At the HSE level, a (010) film of SrTa₂O₆ (~8 Å thick, indexed on the ordered crystal's axes, outermost Ta replaced by V) shows an ionization potential of 7.57 eV. At the r2SCAN+D3(BJ) level, a (112̄0)-oriented surface of HgGaSbTe (R3m) (8.9 Å thick film) shows an ionization potential of 5.02 eV. At the GGA-PBEsol level, a sheet of GeTe shows an ionization potential of 4.38 eV. At the HSE level, a sheet of SnCl₂ (C2/m) (layer count 1) (remark: doubtful: the cells may differ in a second way, such as a distortion that only some of them made, so their differences needn't come from the stated change) shows an ionization potential of 6.90 eV. Experiment gives SnCl2 (Pnma) an ionisation energy of 6.6 eV (film, UPS). At the r²SCAN level, a sheet of Sc₂Bi₂Sb₂Te₉ shows an ionization potential of 5.33 eV. According to r2SCAN+D3(BJ), a sheet of AlSe (P6₃mc) (layer count 1) has an ionization potential of 6.05 eV. At the SOGGA level, the (010) surface of Cd5Se3Te2 (R3m) (4.4 Å film) shows an ionization potential of 5.56 eV. At the GGA-PBEsol level, a (110)-oriented surface of NbN (I4₁md) (7.1 Å thick film) shows an ionization potential of 2.82 eV.